DFT results

Within HSE06, Ge substituting for Ga in GaAl4P2As3 (space group R3m) (1 in 4) is found to have a calculated widest band gap in the vicinity of the Fermi level of 1.456 eV and a calculated occupied-unoccupied gap of 0.000 eV.
The S_Se defect in CdAl4P4Se (space group R3m, no. 160) (on 1 of 4 sublattice sites) was studied in B3LYP, where its calculated widest band gap in the vicinity of the Fermi level equals 3.030 eV and its calculated occupied-unoccupied gap equals 3.030 eV.
Within DD-RSH-CAM, silicon diselenide (space group C2/m, no. 12) is found to have a calculated widest band gap in the vicinity of the Fermi level of 3.825 eV and a calculated occupied-unoccupied gap of 3.825 eV. Measurements on SiSe2 (phase not stated) find a band gap of 2.4 eV.
Ga2Al4AsSb5 (space group P3m1, no. 156) was studied in r2SCAN, where its calculated widest band gap in the vicinity of the Fermi level equals 0.630 eV and its calculated occupied-unoccupied gap equals 0.630 eV.
Zn10S2TeSe7 (space group P1, no. 1) (small pair separation) was studied in HSE06, where its calculated widest band gap in the vicinity of the Fermi level equals 2.311 eV and its calculated occupied-unoccupied gap equals 2.311 eV.
The neutral V_Ga defect in PbGaBO4 (space group Pnma, no. 62) (28 atoms/cell) was studied in HSE06, where its calculated widest band gap in the vicinity of the Fermi level equals 2.487 eV, its calculated occupied-unoccupied gap equals 0.000 eV, its M_tot per cell equals 3 μB and its highest spin magnetic moment among all atomic sites equals 0.659 μB.
Within r2SCAN, ZrGeSiN4 (space group I212121, no. 24) is found to have a calculated widest band gap in the vicinity of the Fermi level of 2.975 eV and a calculated occupied-unoccupied gap of 2.975 eV.
Within PBE0, alpha-triphosphorus pentanitride (space group C2/c, no. 15) is found to have a calculated widest band gap in the vicinity of the Fermi level of 5.846 eV and a calculated occupied-unoccupied gap of 5.846 eV. When P3N5 (amorphous) is measured, the optical gap is 5.1 eV (film, approximate value).
Within HSE06, the As_Sb defect (site 4 of 4) in Ga2AlPSb2 (space group P1, no. 1) (on 1 of 12 sublattice sites) is found to have a calculated widest band gap in the vicinity of the Fermi level of 0.929 eV and a calculated occupied-unoccupied gap of 0.929 eV.
The neutral V_Bi defect in Cs-Cu-Bi compound Cs5CuBi2 (space group R-3m, no. 166) (32 atoms/cell) was studied in PBEsol, where its calculated widest band gap in the vicinity of the Fermi level equals 0.581 eV and its calculated occupied-unoccupied gap equals 0.000 eV.
The Li_Te defect (3-fold site) in rhombohedral arsenic telluride (on 1 of 21 sublattice sites) was studied in HSE06, where its calculated widest band gap in the vicinity of the Fermi level equals 0.375 eV and its calculated occupied-unoccupied gap equals 0.000 eV. Measurements on undoped As2Te3 (amorphous) find an optical gap of 0.82 eV (298 K, Tauc extrapolation, optical absorption).
Within HSE06, the Bi_Y defect in scheelite-type yttrium orthovanadate (space group I41/a, no. 88) (12.5% Bi doping) is found to have a calculated widest band gap in the vicinity of the Fermi level of 3.995 eV and a calculated occupied-unoccupied gap of 3.995 eV. In experiments on undoped YVO4 (zircon, I41/amd), the band gap is 3.8 eV (single crystal, optical absorption and reflectance).
Within HSE06, a neutral S vacancy (site 4 of 4) in Ag2SbAlS4 (space group P1) (32-atom cell) is found to have a calculated widest band gap in the vicinity of the Fermi level of 1.794 eV and a calculated occupied-unoccupied gap of 1.794 eV.
Within r2SCAN+D3(BJ), magnesium silver tin selenide (MgAg2SnSe4) (space group I-42m, no. 121) is found to have a calculated widest band gap in the vicinity of the Fermi level of 0.518 eV and a calculated occupied-unoccupied gap of 0.488 eV.
Within r2SCAN, K2CdAsH (space group P21/m, no. 11) is found to have a calculated widest band gap in the vicinity of the Fermi level of 1.435 eV and a calculated occupied-unoccupied gap of 1.435 eV.
Er substituting for Cd in rock-salt CdS (space group Fm-3m) (1 in 16) was studied in OFR2, where its calculated widest band gap in the vicinity of the Fermi level equals 0.289 eV and its calculated occupied-unoccupied gap equals 0.000 eV. Experiment gives undoped CdS (phase not stated) a band gap of 2.42 eV (direct, bulk).